Calculated properties

[vdW-DF-cx] tetragonal LaY7O8H8 in P4mm (remark: doubtful: it includes the strain energy of another functional's geometry): formation enthalpy = -2.47 eV per atom
[PET-MAD-S 1.6 (machine-learned potential)] GaAl2PAs2 in P3m1, neutral Al vacancy (next to 1 As and 3 P), 24-atom cell, from the pure elements: formation enthalpy = 4.86 eV
[optB88-vdW] HfSeTe in P3m1, sheet, 1 layer: calculated energy band gap = 0.00 eV
[DFT (PBEsol)] ordered PtGe0.5Si0.5, thin (100)-oriented layer, about 7 Å thick ({110} on the underlying tetragonal axes), with Ta for the outermost Ge: calculated energy band gap = 0.00 eV
[DFT (PBE)] HfCd, (110) film, about 9 Å thick ({100} on the underlying cubic axes), with Ga for the outermost Cd: D(E) averaged from about 0.2 eV below to about 0.2 eV above E_F = 0.866 states/eV per atom
[DFT-LDA] Ta, thin (111)-oriented layer, about 10 Å thick, with Ti for the outermost Ta: calculated energy band gap = 0.00 eV
[r²SCAN+rVV10] IrRhCu6 in P-6m2, neutral Ir-on-Cu antisite (site 1 of 2), 24-atom cell: D(E) averaged from about 0.4 eV below to about 0.4 eV above E_F = 0.814 states/eV per atom
[DFT-LDA] CaF2-type CoSi2 (111) surface, 15.4 Å film (remark: doubtful: it includes the strain energy of another functional's geometry): surface energy = 1.86 J m-2
[PET-OMAD-S (machine-learned potential)] orthorhombic SnSeS (110) surface in Imma, 5.3 Å film: surface energy = 0.32 J m-2
[HSE06@PBE] tetragonal LaY3O4I4 in I4mm: calculated energy band gap = 4.47 eV
[SCAN] hP12-WB2 in P63/mmc: D(E) averaged from about 0.4 eV below to about 0.4 eV above E_F = 0.256 states/eV per atom
[r2SCAN meta-GGA] BaTaS3 in P63/mmc, (10-10) surface, 11.7 Å film (remark: doubtful: it includes the strain energy of another functional's geometry): surface energy = 0.29 J m-2
[r2SCAN meta-GGA] tetragonal CrSi2 (110) surface in I4/mmm, 8.7 Å film (remark: doubtful): workfunction = 4.26 eV [observed: CrSi2 (P6222): work function = 3.78 eV]
[rev-vdW-DF2+U] monoclinic Sc2TiSiO7 in Cm: electron band mass = 2.54 m_e
[DFT (PBE)] B27 TiSi (001) surface, 9.9 Å film (remark: doubtful: it includes the strain energy of another functional's geometry): surface energy = 2.40 J m-2
[DFT-LDA] anatase-type ZrO2 (001) surface, 10.8 Å film (remark: doubtful: it includes the strain energy of another functional's geometry): surface energy = 1.45 J m-2 [observed: ZrO2 (phase not stated): mean surface energy = 0.6 J/m²]
[DFT-LDA] trigonal ordered HgSe0.5Te0.5 (11-20) surface in P3m1, 8.8 Å film: ⟨d_NN⟩ = 2.624 Å, slab thickness between the outermost nuclei = 7.370 Å, shortest interatomic distance d_min = 2.565 Å
[DFT (PBE)] monoclinic ordered Hf0.5Zr0.5Se2 (010) surface in P2_1/m, 7.9 Å film: surface energy = 0.62 J m-2
[HSE06 hybrid DFT] triclinic Ge2TiSiN4O2 in P1, carbon replacing nitrogen (site 2 of 4), 25% C: calculated HOMO-LUMO energy gap ΔE_HL = 2.373 eV, net spin magnetisation per cell = 1 μ_B, maximum local spin moment = 0.388 μ_B
[r²SCAN+D3(BJ)] rhombohedral ordered GaSe0.5S0.5 in R3m, two-dimensional crystal, 3 layers (remark: doubtful): electron affinity χ = 4.27 eV
[DFT (PBEsol)] WMoN2 in Imm2, (100) surface, 5.7 Å film (remark: doubtful): D(E) averaged from about 0.2 eV below to about 0.2 eV above E_F = 0.387 states/eV per atom
[SevenNet-l3i5 (machine-learned potential)] ZrVTeS7 in P1: average volume per atom = 20.6 Å³/atom
[PBE+D3(BJ)] Ga2Al4SbPAs4 in C222: average volume per atom = 23.4 Å³/atom
[DFT (PBE)] Sc5InN6 in Cmmm: lowest Γ-point phonon frequency excluding acoustic modes (imaginary reported as negative) = 145.3 cm^-1
[DFT (PBE)] monoclinic RbAgHfTe3 (010) surface in P2_1/m, 12.5 Å film: surface energy = 0.26 J m-2
[vdW-DF-cx] ReO3-type ScF3, neutral vacant fluorine site, 32-atom cell: net spin magnetisation per cell = 1 μ_B, maximum local spin moment = 0.359 μ_B
[DFT (PBEsol)] orthorhombic InS (010) surface, 21.4 Å film: calculated energy band gap = 0.00 eV [observed: bulk InS (Pnnm): band gap = 1.9 eV (single crystal, 300 K, optical measurements)]
[rev-vdW-DF2] monoclinic CoIrCl6 in C2, two-dimensional crystal, 1 layer: electron affinity χ = 5.44 eV
[r2SCAN meta-GGA] trigonal TiW3C2N2 in P3m1, phosphorus replacing carbon (next to 6 W), 1 in 8 (remark: doubtful: it includes the strain energy of another functional's geometry): substitution energy = 2.19 eV
[DFT (PBE)] monoclinic ordered Ge0.75Si0.25O2 in C2/m, neutral hydrogen interstitial, 36-atom cell, from the pure elements (remark: doubtful: it includes the strain energy of another functional's geometry): formation enthalpy = 2.53 eV
[DFT (PBE)] SnBiSbTe4, two-dimensional crystal: ionization potential (IP) = 5.09 eV
[optB88-vdW] PbSnI6 in R3, sheet, 1 layer: calculated energy band gap = 0.74 eV